Computed values

When Hg3Ta2O2F8 in P-1 is calculated with r²SCAN+rVV10 with independent particles and HSE06's gap, the electronic permittivity by independent particles is 4.56, the spread of the onset of absorption between polarisations is 1.77 eV, the limiting solar efficiency of a film 500 nm thick is 17.4 % and the absorption coefficient at 589 nm is 0.00 per μm.
When dysprosium tungsten nitride (DyWN2) in C2/m is calculated with r²SCAN, the energy above competing phases is -19 meV/atom and the states at Fermi level is 0.05 per eV per atom.
We ran r²SCAN on SrCuPH in P4/nmm and found that its spin polarisation of the current, negative for the minority spin is 0.0 %, its lowest plasma frequency of any direction is 1.10 eV, its highest plasma frequency of any direction is 4.35 eV, its resistivity times mean free path is 18.7 10⁻¹⁶ Ω m², its resistivity times mean free path, along the best axis is 13.1 10⁻¹⁶ Ω m² and its resistivity times mean free path, along the worst axis is 138.4 10⁻¹⁶ Ω m².
When zirconium molybdenum telluride (Zr6MoTe2) in P-62m is calculated with r²SCAN, the volume is 22.0 Å³ per atom.
We ran r²SCAN on scandium nickel silicide (ScNiSi2) in Cmcm and found that its share of sunlight that a flat surface absorbs is 46 %, its plasmonic quality −ε1/ε2 at 633 nm is 0.00 and its reflectance at 633 nm is 46 %.
When CaUO4 (calcium monouranate) in R-3m is calculated with r²SCAN, the electronic permittivity is 5.63, the lowest optical vibration at Γ is 161 cm⁻¹, the highest vibration at Γ, with the longitudinal shift is 757 cm⁻¹ and the mean frequency of the polar vibrations is 301 cm⁻¹.
When yttrium hafnium tantalum oxide (YHf2TaO8) in P2/c is calculated with r²SCAN, the electron mass in the lightest direction is 1.45 mₑ, the electron mass in the heaviest direction is 3.64 mₑ, the density-of-states mass of the electrons is 2.18 mₑ, the electrons' distance to the next band at their edge is 0.23 eV, the electrons' least distance to the next band, among the states near their edge is 0.07 eV and the distance from the electrons' edge to the other spin's is 0.00 eV.
When sodium calcium silver telluride (NaCaAg2Te4) in I4mm is calculated with r²SCAN+rVV10, the net moment is 0.00 μB per atom.
We ran GGA-PBEsol on lithium bismuth antimonide (LiBiSb2) in P-3m1 and found that its volume is 26.0 Å³ per atom.
We ran GGA-PBEsol on NaGaI3Cl in P2_1/c and found that its energy of formation is -0.92 eV per atom.
We ran r²SCAN+rVV10 on Sn2WO6 in P3 and found that its density is 6.73 g/cm³, its energy above competing phases is 155 meV/atom and its cohesive energy is 5.48 eV/atom.
We ran DD-r²SCANH with spin-orbit coupling on CaZn(SeCN)4 in P1 and found that its calculated band gap is 5.56 eV.
We ran r²SCAN on indium hafnium tantalum nitride (InHfTaN4) in Ima2 and found that its net moment is 0.00 μB per atom.
We ran r²SCAN on calcium aluminum actinium oxide (CaAlAcO4) in I4mm and found that its net moment is 0.00 μB per atom.
As measured, TeO2 (P41212) has a volume of 14.66 Å³/atom (diffraction). We ran r²SCAN+rVV10 on TeO2 (tellurium(IV) oxide) in Pnma and found that its volume is 14.2 Å³ per atom.
We ran r²SCAN on NaSbF6 (sodium hexafluoroantimonate(V)) in P312 and found that its net moment is 0.00 μB per atom.
We ran r²SCAN on the Na-Ga-Sn compound NaGaSn in P-6m2 and found that its net moment is 0.00 μB per atom.
We ran HSE on La2WO6 in Ccce and found that its calculated least direct gap is 4.72 eV.
When lanthanum silver oxide (LaAgO2) in R-3m (gap: HSE06) is calculated with the Bethe-Salpeter equation (on r²SCAN's bands), the binding energy of the lowest singlet exciton by the Bethe-Salpeter equation is 0.561 eV, the height of the first bright exciton above the lowest singlet is 0.000 meV, the separation of the lowest singlet from the first that isn't dark is 0.000 meV, the total oscillator strength of the first bright exciton is 7.81 per nm³ and the best-polarised oscillator strength of the first bright exciton is 11.7 per nm³.
When rhodium palladium hydride (RhPdH2) in R-3m is calculated with r²SCAN, the largest atomic moment is 0.26 μB, the magnetisation is 0.15 T, the size of the spin polarisation at Fermi level is 38 % and the lead of parallel spins over the best other order is 4 meV per magnetic atom.
We ran r²SCAN on PbBiO2Br (lead bismuth oxybromide) in P4/mmm and found that its volume is 20.7 Å³ per atom.
We ran r²SCAN on thorium rhenium boride (ThReB4) in Cmmm and found that its net moment is 0.00 μB per atom.
We ran r²SCAN on lutetium zirconium oxide (Lu2ZrO5) in I-4m2 and found that its energy of formation is -3.68 eV per atom.
When magnesium thorium oxide (MgThO3) in Pnma is calculated with r²SCAN, of the electrons alone, at long wavelengths, the refractive index is 2.065 and the birefringence is 0.030.
When Na2LiBr3 in P-3m1 is calculated with r²SCAN, the rise of pressure for each kelvin at fixed volume and 300 K by r2SCAN is 3.26 MPa/K and the adiabatic warming under pressure at 300 K by r2SCAN is 25.1 K/GPa.
When the Zr-Ti-Tc compound ZrTiTc in I4mm is calculated with r²SCAN, the density is 7.38 g/cm³, the cohesive energy is 5.86 eV/atom and the states at Fermi level is 0.633 per eV per atom.
In the lab, ZnO (P63mc) shows an electron mass of 0.27 m_e (hexagonal, 300 K) and a hole mass of 0.59 m_e (wurtzite, single value). When B4 zinc(II) oxide is calculated with r²SCAN, the density-of-states mass of the electrons is 0.20 mₑ, the electron mass in the lightest direction is 0.20 mₑ, the electron mass in the heaviest direction is 0.21 mₑ, the electrons' distance to the next band at their edge is 4.65 eV, the density-of-states mass of the holes is 2.95 mₑ and the hole mass in the lightest direction is 1.63 mₑ.
When rubidium sodium zinc telluride (RbNaZnTe2) in C2/c is calculated with r²SCAN+rVV10, the static permittivity is 9.4.
When the Ba-Tl-In compound BaTl2In2 in I4/mmm is calculated with r²SCAN, the energy of formation is -0.37 eV per atom.
When CaCd(SeCN)4 in P-1 is calculated with HSE, the calculated band gap is 3.94 eV.
We ran HSE on BaYCuSe3 in Cmcm and found that its calculated least direct gap is 2.08 eV.
We ran r²SCAN on Rh4SnB2 in I4/mcm and found that its net moment is 0.00 μB per atom.